Measurements on AgF (Fm-3m) find a volume of 14.89 Å³/atom (diffraction). PBE0 predicts that rock-salt AgF (space group Fm-3m) has a volume of 15.6 Å³/atom.

r2SCAN gives hexagonal CaEuAs₂ (space group No. 194) a volume of 27.3 Å³/atom.